Calculated properties

B2 CoFe (Pm-3m) / PBE / average DOS within approximately ±0.2 eV of the Fermi level 0.693 states/eV per atom / near-E$_F$ spin polarization -57.53 % / maximum local spin moment 2.794 μB [measured: ordered moment = 2.9 μB (for Fe, ordered alloy, neutron diffraction and magnetometer)]
CoNiSi2Ge2 (R-3m) / PET-OMat-S (machine-learned potential) / cell volume per atom 14.1 A^3/atom
ZrSSe, 2D sheet / optB88-vdW / calculated direct gap E$_g$,dir 1.245 eV
RhMoAl$_2$ (P4/mmm) / PBE / average DOS within approximately ±0.2 eV of the Fermi level 0.609 states/eV per atom / mean Fermi velocity ⟨v$_F$⟩ 5.402 10⁵ m/s
TiPt$_3$Si$_3$Ge (Pm) / PBEsol / average DOS within approximately ±0.2 eV of the Fermi level 0.556 states/eV per atom
Hf$_5$SiN$_8$ (R$\bar{3}$m), pressure: 5 GPa / MACE-MPA-0 (machine-learned potential) / cell volume per atom 12.1 A^3/atom
KScTi$_2$O$_6$ (Amm2) / LDA / calculated direct gap E$_g$,dir 3.073 eV
PbSb2O6-type strontium metaantimonate, under uniaxial strain of -1% in the [0001] direction / PBEsol / cell volume per atom 14.5 A^3/atom [measured: unstrained SrSb2O6 (P-31m): volume = 14.35 Å³/atom (294 K, diffraction)]
Cd$_6$SSe$_3$Te$_2$ (P3m1) / PBEsol (remark: without LO-TO splitting) / highest optical phonon frequency at Γ 205 cm-1
1T-SnSe2 (P-3m1), +2% biaxial strain in the (0001) plane / PBE+D3(BJ) / strain energy E$_s$ 6.432 meV/atom / average in-plane normal stress (+ tensile, − compressive) 2.001 GPa
Sn4SSeTe2 (#6) / PET-OMAD-S (machine-learned potential) (remark: without LO-TO splitting) / highest optical phonon frequency at Γ 226 cm-1
α-MoSi2 (I4/mmm), at 4 GPa / PBEsol / volume strain ε$_V$ -1.737 %
LiSnO3 (P4mm) / SevenNet-0 (machine-learned potential) / cell volume per atom 13.7 A^3/atom
BaTeF$_6$ (Fdd2), under uniaxial strain of -1% in the [010] direction / PBEsol / calculated direct gap E$_g$,dir 5.131 eV
SnO$_2$ (tin(IV) oxide) (P$\bar{3}$m1) / PBE+D3(BJ) / frequency of the lowest Γ-point optical mode (negative values denote imaginary frequencies) 389.9 cm-1 / direction-averaged optical dielectric constant 4.055 / directionally averaged long-wavelength refractive index 2.014 [measured: SnO2 (P42/mnm): refractive index = 1.997 (at 589 nm); SnO2 (rutile, P42/mnm): electronic permittivity = 4]
TaNbAl$_6$ (C2/m), C2/m-type order, 83% pairs of dissimilar atoms / r2SCAN+rVV10 (remark: doubtful: it includes the strain energy of another functional's geometry) / energy measured from that of the C2/m ordering with an unlike-pair fraction of 50% -0.219 meV/atom